DFT results

Formula & Symmetry & System & Method & Magnetic moment [μB per atom] & experiment \\
\hline
Ir2NiAg2 & R-3m & - & optB88-vdW & 0.0 & - \\
AgRuO$_4$ & I-4, #82 & - & DFT-PBEsol & 0.1 & - \\
FeCoNi4 & Pmm2 & - & BEEF-vdW & 1.1 & - \\
Al$_2$FeMn & P4/mmm, #123 & - & DFT-PBEsol & 0.6 & Al2FeMn (alloy, Pm-3m): saturation moment per atom = 0.44 μB (2 K, SQUID) \\
FePtNi10 & C2/m & -2.4% uniaxial strain along [010] & DFT-HSE06 & 1.0 & - \\
gamma-Ni$_2$SiO$_4$ & - & under biaxial strain of +3% in the (111) plane, other dimensions fixed & TPSS & 0.6 & - \\
MnZn3Te4 & P-42m & +1.6% biaxial strain in the (110) plane & PBEsol+SOC & 0.0 & - \\
Pd$_8$CuCo & Cmmm, #65 & under 6 GPa & DFT-PBEsol & 0.4 & - \\